{"formula": "W2ZnSe4", "sg": "Fd-3m, no. 227", "xc": "r2SCAN", "density ρ [g/cm^3]": 8.513, "⟨d_NN⟩ [angstrom]": 2.441, "a [angstrom]": 10.53, "mean first-shell distance at the Se site [angstrom]": 2.389}
{"formula": "ordered Ac2Se0.5S1.5Te", "sg": "Cm, no. 8", "xc": "HSE06", "density ρ [g/cm^3]": 6.559, "⟨d_NN⟩ [angstrom]": 3.054, "a [angstrom]": 18.21, "unit-cell edge length b [angstrom]": 4.927, "c lattice constant [angstrom]": 8.551, "interaxial angle β in the conventional cell [degrees]": 118.0}
{"formula": "YSc2GaO", "sg": "P4/mmm, no. 123", "xc": "r2SCAN", "density ρ [g/cm^3]": 4.928, "⟨d_NN⟩ [angstrom]": 2.397, "a [angstrom]": 4.377, "c lattice constant [angstrom]": 4.654, "average of the 6 shortest interatomic distances from the O site [angstrom]": 2.235}
{"formula": "BaMg2AsSb", "sg": "P3m1, no. 156", "xc": "r2SCAN", "density ρ [g/cm^3]": 4.274, "⟨d_NN⟩ [angstrom]": 2.884, "a [angstrom]": 4.638, "c lattice constant [angstrom]": 7.978, "average of the 6 shortest interatomic distances from the Ba site [angstrom]": 3.444}
{"formula": "ordered CdBeSe0.5Te1.5", "sg": "P3m1, no. 156", "xc": "r2SCAN", "density ρ [g/cm^3]": 5.378, "⟨d_NN⟩ [angstrom]": 2.514, "a [angstrom]": 4.198, "c lattice constant [angstrom]": 14.25, "average of the 4 shortest interatomic distances from the Be site [angstrom]": 2.495}
{"formula": "MgPd2Al", "sg": "Fm-3m, no. 225", "xc": "r2SCAN", "density ρ [g/cm^3]": 7.393, "⟨d_NN⟩ [angstrom]": 2.681, "a [angstrom]": 6.191, "average of the 8 shortest interatomic distances from the Al site [angstrom]": 2.681}
{"formula": "MoNi", "sg": "Pmma, no. 51", "xc": "r2SCAN", "density ρ [g/cm^3]": 9.972, "⟨d_NN⟩ [angstrom]": 2.583, "a [angstrom]": 4.251, "unit-cell edge length b [angstrom]": 2.605, "c lattice constant [angstrom]": 4.652, "average of the 12 shortest interatomic distances from the Ni site [angstrom]": 2.623}
{"formula": "barium metatantalate", "sg": "Pbam, no. 55", "experiment": "BaTa2O6 (hexagonal, P6/mmm): density = 7.65 g/cm³ (experimental density)", "xc": "HSE06", "density ρ [g/cm^3]": 7.923, "⟨d_NN⟩ [angstrom]": 2.011, "a [angstrom]": 6.075, "unit-cell edge length b [angstrom]": 10.51, "c lattice constant [angstrom]": 3.908, "average of the 6 shortest interatomic distances from the Ta site [angstrom]": 1.990}
{"formula": "manganese gallium nitride", "sg": "Pm-3m, no. 221", "experiment": "a = 3.888 Å (295 K)", "xc": "r2SCAN", "density ρ [g/cm^3]": 6.502, "⟨d_NN⟩ [angstrom]": 2.160, "a [angstrom]": 3.989, "average of the 12 shortest interatomic distances from the Ga site [angstrom]": 2.821}
{"formula": "Pt2CuAl4", "sg": "P4/mmm, no. 123", "xc": "r2SCAN", "density ρ [g/cm^3]": 8.786, "⟨d_NN⟩ [angstrom]": 2.569, "a [angstrom]": 4.197, "c lattice constant [angstrom]": 6.027, "average of the 8 shortest interatomic distances from the Pt site [angstrom]": 2.584}
{"formula": "HfCuAg3Zn", "sg": "R3m, no. 160", "xc": "r2SCAN", "density ρ [g/cm^3]": 10.36, "⟨d_NN⟩ [angstrom]": 2.706, "a [angstrom]": 5.321, "c lattice constant [angstrom]": 12.37, "average of the 6 shortest interatomic distances from the Ag site [angstrom]": 2.631}
{"formula": "MgZrRhCu", "sg": "F-43m", "xc": "r2SCAN", "density ρ [g/cm^3]": 7.198, "⟨d_NN⟩ [angstrom]": 2.764, "a [angstrom]": 6.384, "average of the 8 shortest interatomic distances from the Cu site [angstrom]": 2.764}
{"formula": "Ca6SeS5", "sg": "P-62m, no. 189", "xc": "HSE06", "density ρ [g/cm^3]": 2.771, "⟨d_NN⟩ [angstrom]": 2.860, "a [angstrom]": 6.911, "c lattice constant [angstrom]": 6.949, "average of the 6 shortest interatomic distances from the Ca site [angstrom]": 2.886}
{"formula": "Ag2CdSnS4", "sg": "I-42m", "experiment": "Ag2CdSnS4 (orthorhombic): density = 4.9521 g/cm³ (X-ray density)", "xc": "r2SCAN", "density ρ [g/cm^3]": 4.857, "⟨d_NN⟩ [angstrom]": 2.471, "a [angstrom]": 5.738, "c lattice constant [angstrom]": 11.95, "average of the 4 shortest interatomic distances from the Cd site [angstrom]": 2.561}
{"formula": "HfCu3SeS3", "sg": "R3m", "xc": "r2SCAN", "density ρ [g/cm^3]": 5.224, "⟨d_NN⟩ [angstrom]": 2.387, "a [angstrom]": 7.898, "c lattice constant [angstrom]": 9.609, "average distance from S to its 4 nearest neighbors [angstrom]": 2.375, "average distance from Se to its 4 nearest neighbors [angstrom]": 2.524}
{"formula": "ordered AuSI0.5Br0.5", "sg": "P1, no. 1", "xc": "r2SCAN+D3(BJ)", "density ρ [g/cm^3]": 6.914, "⟨d_NN⟩ [angstrom]": 2.343, "mean nearest-neighbour (NN) separation for bromine [angstrom]": 2.483, "mean nearest-neighbour (NN) separation for iodine [angstrom]": 2.634}
{"formula": "Ag2In2TeSe3", "sg": "C2", "xc": "r2SCAN", "density ρ [g/cm^3]": 5.699, "⟨d_NN⟩ [angstrom]": 2.648, "a [angstrom]": 13.56, "unit-cell edge length b [angstrom]": 6.208, "c lattice constant [angstrom]": 6.277, "interaxial angle β in the conventional cell [degrees]": 116.8}
{"formula": "BaSrTeBr2", "sg": "P2/m, no. 10", "xc": "r2SCAN+D3(BJ)", "density ρ [g/cm^3]": 4.321, "⟨d_NN⟩ [angstrom]": 3.154, "a [angstrom]": 8.325, "unit-cell edge length b [angstrom]": 4.770, "c lattice constant [angstrom]": 10.35, "interaxial angle β in the conventional cell [degrees]": 106.7}
{"formula": "Cu2Si", "sg": "P-62m, no. 189", "xc": "r2SCAN", "density ρ [g/cm^3]": 7.133, "⟨d_NN⟩ [angstrom]": 2.468, "a [angstrom]": 6.890, "c lattice constant [angstrom]": 2.636, "mean first-shell distance at the Cu site [angstrom]": 2.560}
{"formula": "Hf3VCN3", "sg": "Pmmm, no. 47", "xc": "PBEsol", "density ρ [g/cm^3]": 12.06, "⟨d_NN⟩ [angstrom]": 2.204, "a [angstrom]": 3.150, "unit-cell edge length b [angstrom]": 4.471, "c lattice constant [angstrom]": 6.264, "average of the 6 shortest interatomic distances from the V site [angstrom]": 2.205}
{"formula": "NiAu2AgIn", "sg": "P3m1, no. 156", "xc": "r2SCAN", "density ρ [g/cm^3]": 12.25, "⟨d_NN⟩ [angstrom]": 2.658, "a [angstrom]": 4.366, "c lattice constant [angstrom]": 5.545, "average of the 11 shortest interatomic distances from the Ni site [angstrom]": 2.781}
{"formula": "ordered BaI0.5Br1.5", "sg": "P-4m2, no. 115", "xc": "r2SCAN+D3(BJ)", "density ρ [g/cm^3]": 4.421, "⟨d_NN⟩ [angstrom]": 3.378, "a [angstrom]": 5.541, "c lattice constant [angstrom]": 7.844, "average distance from I to its 4 nearest neighbors [angstrom]": 3.445, "average distance from Br to its 4 nearest neighbors [angstrom]": 3.378}
{"formula": "BaCaPBr", "sg": "R3m", "xc": "r2SCAN", "density ρ [g/cm^3]": 3.718, "⟨d_NN⟩ [angstrom]": 3.051, "a [angstrom]": 4.455, "c lattice constant [angstrom]": 22.47, "average of the 6 shortest interatomic distances from the Br site [angstrom]": 3.379}
{"formula": "Li2B", "sg": "R-3m, no. 166", "xc": "r2SCAN", "density ρ [g/cm^3]": 0.936, "⟨d_NN⟩ [angstrom]": 2.349, "a [angstrom]": 3.032, "c lattice constant [angstrom]": 32.99, "mean first-shell distance at the Li site [angstrom]": 2.826}
{"formula": "CdPbF6", "sg": "R-3, no. 148", "xc": "r2SCAN", "density ρ [g/cm^3]": 5.767, "⟨d_NN⟩ [angstrom]": 2.095, "a [angstrom]": 5.312, "c lattice constant [angstrom]": 15.33, "average of the 6 shortest interatomic distances from the Cd site [angstrom]": 2.222}
{"formula": "PbGe9", "sg": "I-4m2, no. 119", "xc": "r2SCAN", "density ρ [g/cm^3]": 5.836, "⟨d_NN⟩ [angstrom]": 2.496, "a [angstrom]": 4.096, "c lattice constant [angstrom]": 29.20, "average of the 4 shortest interatomic distances from the Pb site [angstrom]": 2.667}
{"formula": "Mg6SeSTe4", "sg": "C2/m", "xc": "HSE06", "density ρ [g/cm^3]": 4.496, "⟨d_NN⟩ [angstrom]": 2.823, "a [angstrom]": 21.09, "unit-cell edge length b [angstrom]": 4.057, "c lattice constant [angstrom]": 7.025, "interaxial angle β in the conventional cell [degrees]": 109.4}
{"formula": "CdSnZn2Te4", "sg": "I-4", "xc": "r2SCAN", "density ρ [g/cm^3]": 5.316, "⟨d_NN⟩ [angstrom]": 2.735, "a [angstrom]": 6.583, "c lattice constant [angstrom]": 12.57, "average of the 4 shortest interatomic distances from the Sn site [angstrom]": 3.081}
{"formula": "ordered In0.25Ga0.5Al0.25Sb0.75As0.25", "sg": "P1, no. 1", "xc": "HSE06", "density ρ [g/cm^3]": 5.202, "⟨d_NN⟩ [angstrom]": 2.573, "a [angstrom]": 6.137, "unit-cell edge length b [angstrom]": 6.138, "c lattice constant [angstrom]": 7.485, "average distance from In to its 4 nearest neighbors [angstrom]": 2.765}
{"formula": "SrPtZn2", "sg": "R-3m", "xc": "r2SCAN", "density ρ [g/cm^3]": 7.808, "⟨d_NN⟩ [angstrom]": 2.711, "a [angstrom]": 4.358, "c lattice constant [angstrom]": 16.04, "average of the 6 shortest interatomic distances from the Zn site [angstrom]": 2.629}
{"formula": "Mo2RhAl", "sg": "Pmmm, no. 47", "xc": "PBEsol", "density ρ [g/cm^3]": 9.197, "⟨d_NN⟩ [angstrom]": 2.526, "a [angstrom]": 2.723, "unit-cell edge length b [angstrom]": 4.186, "c lattice constant [angstrom]": 5.096, "average of the 12 shortest interatomic distances from the Al site [angstrom]": 2.741}
{"formula": "La2Lu3ZrGa4", "sg": "C222", "xc": "PBEsol", "density ρ [g/cm^3]": 7.950, "⟨d_NN⟩ [angstrom]": 2.813, "a [angstrom]": 6.293, "unit-cell edge length b [angstrom]": 12.35, "c lattice constant [angstrom]": 6.302, "average distance from Lu to its 8 nearest neighbors [angstrom]": 3.034}